Computed values

PBEsol gives AuLaSi in Pmmm a volume of 22.5 Å³/atom.
OFR2 gives TaMo5 in Cmmm (at 15 GPa) a volume of 15.0 Å³/atom.
LDA predicts that cadmium(II) oxide (CdO) in P6$_3$/mmc has a volume of 14.8 Å³/atom. In the lab, CdO (Fm-3m) shows a volume of 12.95 Å³/atom (diffraction).
PBEsol predicts that RuCu7 in P4/mmm has a volume of 11.7 Å³/atom.
PET-OMat-S (machine-learned potential) gives Mn2Ni3Ag in P4/mmm a volume of 12.8 Å³/atom.
rVV10 predicts that boron monosulfide (BS) in Fmm2 has a volume of 14.0 Å³/atom.
PBEsol gives MgInZr8Cu2 in I4/mmm a volume of 20.3 Å³/atom.
SOGGA11 gives Ge3Si in Pmma a volume of 21.9 Å³/atom.